Computed values

When ScTiZr6Cu4 in I4mm (biaxially strained by -1.2% in the (001) plane) is calculated with r²SCAN, the lattice strain perpendicular to the (001) planes is 1.407 %.

We ran r²SCAN on 4H-Ge (remark: without LO-TO splitting) and found that its ω_max(Γ) is 297 1/cm. As measured, Ge (Fd-3m) has a highest zone-centre phonon of 301 cm⁻¹ (Raman spectroscopy).

When IrSnTe in P21/c is calculated with HSE, the calculated lowest direct bandgap is 0.915 eV and the hole conductivity effective mass (directional harmonic mean) is 0.239 mₑ.

We ran GGA-PBEsol on Cs2Be2Br5Cl in Cm and found that its static relative permittivity is 6.0.

When Cd2ZnSeSTe in C2 is calculated with Stillinger-Weber (force field), the isotropic aggregate VS is 2.341 km s⁻¹ and the Debye temperature from elastic wave velocities is 259.4 K.

When Sn2Ge2SSe3 in Pm (biaxially strained by +1% in the (001) plane) is calculated with rev-vdW-DF2, the strain energy is 1.289 meV atom⁻¹ and the mean in-plane stress σ∥ (positive = tensile) is 0.790 GPa.

We ran PET-OMAD-S (machine-learned potential) on TaMoAs2 in Imm2 (remark: without LO-TO splitting) and found that its ω_max(Γ) is 275 1/cm.

We ran PET-OMat-S+D3(BJ) (machine-learned potential) on CuAu-ordered Ga2PAs and found that its mean κ_lat (T = 300 K) is 35.49 W/m·K, its lattice thermal conductivity perpendicular to the c axis at 300 K is 37.01 W/m·K, its c-axis lattice thermal conductivity at 300 K is 32.44 W/m·K and its average lattice thermal conductivity of the isotopically pure crystal at 300 K is 36.31 W/m·K. Experiment gives GaP0.5As0.5 (alloy, F-43m) a thermal conductivity of 0.14 W/(cm K) (polycrystal, 273 K, Te-, Se- or Si-doped, n = 2-4e18 cm-3).

We ran rev-vdW-DF2 on NbMoS3Se in P3m1 (-1.5% uniaxial strain along [11-20]) and found that its N(E) within ~0.2 eV of EF is 0.495 states/eV per atom, its strain energy is 2.316 meV atom⁻¹ and its axial stress under uniaxial loading (tensile positive) is -2.630 GPa.

We ran MACE-MPA-0 (machine-learned potential) on MnFe2Co3 in P4/mmm and found that its heat of formation is -0.05 eV/atom.

We ran HSE12s on Ag2In2TeS3 in C2 and found that its calculated energy band gap is 1.40 eV.

We ran GAM on YAu3Ge in P4mm and found that its calculated energy band gap is 0.00 eV.

When MgCu2GeSeTe3 in Cm (on the lattice of MgCu2SiSeTe3) is calculated with DFT-LDA (remark: doubtful: the gap is so narrow that the bands may be crossed or inverted), the calculated energy band gap is 0.09 eV.

When hexagonal diamond Si in P63/mmc is calculated with AFQMC, the crystal binding energy relative to isolated atoms is 4.758 eV/atom. Experimentally, Si (phase not stated) has a cohesive energy of 4.68 eV per atom (sublimation enthalpy).

We ran GGA-PBEsol on WAlSe3S in Amm2 and found that its maximum phonon frequency at Γ (simulation cell) is 396.0 1/cm.

When SrAuSb in P-6m2 is calculated with r²SCAN (remark: without LO-TO splitting), the ω_max(Γ) is 149 1/cm.

We ran GW (G₀W₀@PBEsol) on CsKS in P4/nmm and found that its calculated lowest direct bandgap is 3.944 eV.

When TiPd3Au2 in Cmmm is calculated with HSE, the calculated energy band gap is 0.00 eV.

We ran MACE-MPA-0 (machine-learned potential) on Pd2In in Fd-3m and found that its polycrystalline P-wave velocity is 3.671 km s⁻¹, its isotropic aggregate VS is 1.499 km s⁻¹ and its Debye temperature from elastic wave velocities is 192.0 K.

We ran HSEsol on CaZnGe in P63/mmc and found that its volume per atom is 21.2 Å3/atom.

When TaV2S5Se in P3m1 is calculated with r2SCAN+D3(BJ) (remark: doubtful), the heat of formation is -1.12 eV/atom.

We ran r2SCAN+rVV10 on YCuOSe in P4/nmm and found that its effective mass of electrons is 0.28 mₑ.

We ran HSE on thortveitite-type Sc2Ge2O7 in C2/m and found that its lowest zone-centre optic mode frequency (negative when imaginary) is 52.01 1/cm.

We ran r2SCAN+D3(BJ) on AlBiSe in P21/m (under uniaxial strain of -1.2% in the [010] direction) and found that its strain energy is 0.933 meV atom⁻¹ and its axial stress under uniaxial loading (tensile positive) is -0.837 GPa.

We ran SevenNet-0 (machine-learned potential) on Mg2PtSn in P63/mmc and found that its volume per atom is 19.8 Å3/atom.

When Ca2PtN2 in I4/mmm is calculated with GGA-PBEsol, the elastic stiffness c33 is 274.3 GPa, the elastic stiffness c44 is 45.55 GPa, the orientationally averaged unscreened plasma frequency is 3.029 eV, the in-plane Drude plasma frequency is 2.235 eV, the c-axis Drude plasma frequency is 4.187 eV and the mean ρ0 × λ over crystal directions is 16.24 10⁻¹⁶ Ω m².

When MgTaCu2 in P4/mmm is calculated with GGA-PBEsol, the N(E) within ~0.2 eV of EF is 0.610 states/eV per atom, the average vF is 5.605 10⁵ m/s, the Hill-averaged shear modulus GH is 49.58 GPa, the E_Hill is 130.7 GPa, the elastic stiffness c11 is 165.8 GPa and the elastic stiffness c12 is 94.63 GPa.

When Zr2Si in I4/mcm (using the Zr2Ge cell parameters) is calculated with DFT-LDA, the N(E) within ~0.2 eV of EF is 0.558 states/eV per atom.

We ran GGA-PBEsol on PbCd5Se6 in C2/m (on the lattice of PbSn5Se6) (remark: doubtful: a control may not isolate what it is meant to, or may not be quite as described) and found that its calculated lowest direct bandgap is 0.992 eV.

When SrAg2S2 in P-3m1 is calculated with GGA-PBEsol, the bulk modulus B is 66 GPa.

When TaNiCo in P63/mmc is calculated with GGA-PBEsol, the D_calc is 13.15 g cm⁻³, the mean nearest-neighbour (NN) spacing is 2.439 angstrom, the cell parameter a is 4.199 angstrom, the c is 4.937 angstrom and the mean bond length between the Ni site and its 14 nearest neighbours is 2.684 angstrom.

We ran rVV10 on TiPtS2Se2 in P3m1 (-3% uniaxial strain along [1-100]) and found that its lowest zone-centre optic mode frequency (negative when imaginary) is 28.86 1/cm.